First-principles data

compound	symmetry	case	functional	result	experimental value
ordered Cd0.5Hg0.5Te	P-4m2, tetragonal	-	DFT-PBEsol	shear modulus (Hill average) 13.76 GPa; Young's modulus (Hill average) 37.21 GPa; elastic constant C11 64.60 GPa; elastic constant C12 25.15 GPa; elastic constant C13 36.58 GPa; elastic constant C33 52.51 GPa	-
antifluorite Mg2Ge	Fm-3m	-	DFT-r2SCAN	shear modulus (Hill average) 49.03 GPa; Young's modulus (Hill average) 114.1 GPa; elastic constant C11 124.2 GPa; elastic constant C12 22.82 GPa; elastic constant C44 47.95 GPa	shear modulus = 46.8 GPa (Voigt average from measured stiffnesses), C11 = 117.9 GPa (sound velocities), C12 = 23 GPa (sound velocities), C44 = 47 GPa (single crystal, 298 K, adiabatic)
Pt2Ni2SiGe3	Pm	-	PET-OMat-S (machine-learned potential)	shear modulus (Hill average) 52.53 GPa; Young's modulus (Hill average) 140.2 GPa; Poisson's ratio (Hill average) 0.335; longitudinal speed of sound in a polycrystal 4.490 km/s; transverse speed of sound in a polycrystal 2.238 km/s; elastic Debye temperature 303.8 K	-
cubic calcium titanate	Pm-3m, cubic	-	DFT-PBEsol	shear modulus (Hill average) 111.1 GPa; Young's modulus (Hill average) 278.8 GPa; elastic constant C11 367.1 GPa; elastic constant C12 100.8 GPa; elastic constant C44 98.39 GPa	CaTiO3 (perovskite, Pnma): shear modulus = 104 GPa
K2 Se4 Si1 Zn1	I-4, tetragonal	-	PET-MAD-S 1.6 (machine-learned potential)	shear modulus (Hill average) 11.77 GPa; Young's modulus (Hill average) 31.03 GPa; elastic constant C11 64.13 GPa; elastic constant C12 22.62 GPa; elastic constant C13 19.86 GPa; elastic constant C33 27.33 GPa	-
Pb1 S2 Zn1	R-3m, rhombohedral	-	DFT-PBEsol	shear modulus (Hill average) 32.12 GPa; Young's modulus (Hill average) 85.39 GPa; elastic constant C11 112.1 GPa; elastic constant C12 65.05 GPa; elastic constant C13 65.06 GPa; elastic constant C33 138.6 GPa	-
wurtzite boron antimonide	-	-	DFT-PBE	shear modulus (Hill average) 85.89 GPa; Young's modulus (Hill average) 199.8 GPa; elastic constant C11 225.3 GPa; elastic constant C12 45.81 GPa; elastic constant C13 23.38 GPa	-
Hg1 Se1 Sn1 Te1	Pm, monoclinic	-	DFT (LDA)	shear modulus (Hill average) 15.85 GPa; Young's modulus (Hill average) 42.70 GPa; Poisson's ratio (Hill average) 0.347; longitudinal speed of sound in a polycrystal 2.870 km/s; transverse speed of sound in a polycrystal 1.389 km/s; elastic Debye temperature 155.7 K	-
Ge2 Pb1 Si1	P-4m2, tetragonal	on the lattice of SnSiGe2	MACE-MPA-0 (machine-learned potential)	shear modulus (Hill average) 18.05 GPa; Young's modulus (Hill average) 49.50 GPa; elastic constant C11 88.47 GPa; elastic constant C12 45.13 GPa; elastic constant C13 57.63 GPa; elastic constant C33 80.80 GPa	-
cubic magnesium silicide	-	-	SevenNet-0 (machine-learned potential)	shear modulus (Hill average) 21.72 GPa; Young's modulus (Hill average) 57.46 GPa; elastic constant C11 80.30 GPa; elastic constant C12 40.73 GPa; elastic constant C44 23.12 GPa; Poisson's ratio (Hill average) 0.322	shear modulus = 47.6 GPa (single crystal, isotropic average of measured single-crystal elastic constants), Young's modulus = 120 GPa (antifluorite), C11 = 121 GPa, C12 = 22 GPa (single crystal, 298 K, adiabatic), C44 = 46.4 GPa (sound velocities), Poisson's ratio = 0.18
SrGaAlTe4	I222	-	MACE-MPA-0 (machine-learned potential)	shear modulus (Hill average) 15.17 GPa; Young's modulus (Hill average) 37.59 GPa	-
Ba1 F1 P1 Zn1	P4/nmm, tetragonal	-	PET-MAD-S 1.6+D3(BJ) (machine-learned potential)	shear modulus (Hill average) 35.25 GPa; Young's modulus (Hill average) 88.28 GPa; elastic constant C11 117.3 GPa; elastic constant C12 26.92 GPa; elastic constant C13 41.09 GPa; elastic constant C33 84.04 GPa	-
ordered Cd0.5Hg0.5Se	Pmn21, orthorhombic	-	DFT-r2SCAN	shear modulus (Hill average) 14.26 GPa; Young's modulus (Hill average) 39.12 GPa; Poisson's ratio (Hill average) 0.372; longitudinal speed of sound in a polycrystal 3.236 km/s; transverse speed of sound in a polycrystal 1.462 km/s; elastic Debye temperature 159.2 K	-
TiTaAg2	P2/m	-	PET-OMat-S (machine-learned potential)	shear modulus (Hill average) 34.17 GPa; Young's modulus (Hill average) 93.89 GPa; Poisson's ratio (Hill average) 0.374; longitudinal speed of sound in a polycrystal 4.012 km/s; transverse speed of sound in a polycrystal 1.800 km/s; elastic Debye temperature 232.8 K	-
Cd2HgF6	P-3m1	-	SevenNet-l3i5 (machine-learned potential)	shear modulus (Hill average) 22.55 GPa; Young's modulus (Hill average) 62.56 GPa; elastic constant C11 122.0 GPa; elastic constant C12 74.33 GPa; elastic constant C13 81.89 GPa; elastic constant C33 111.0 GPa	-
lanthanum scandate (LaScO3)	P2/m, monoclinic	-	SevenNet-0 (machine-learned potential)	shear modulus (Hill average) 37.32 GPa; Young's modulus (Hill average) 100.1 GPa; Poisson's ratio (Hill average) 0.341; longitudinal speed of sound in a polycrystal 5.371 km/s; transverse speed of sound in a polycrystal 2.636 km/s; elastic Debye temperature 362.8 K	-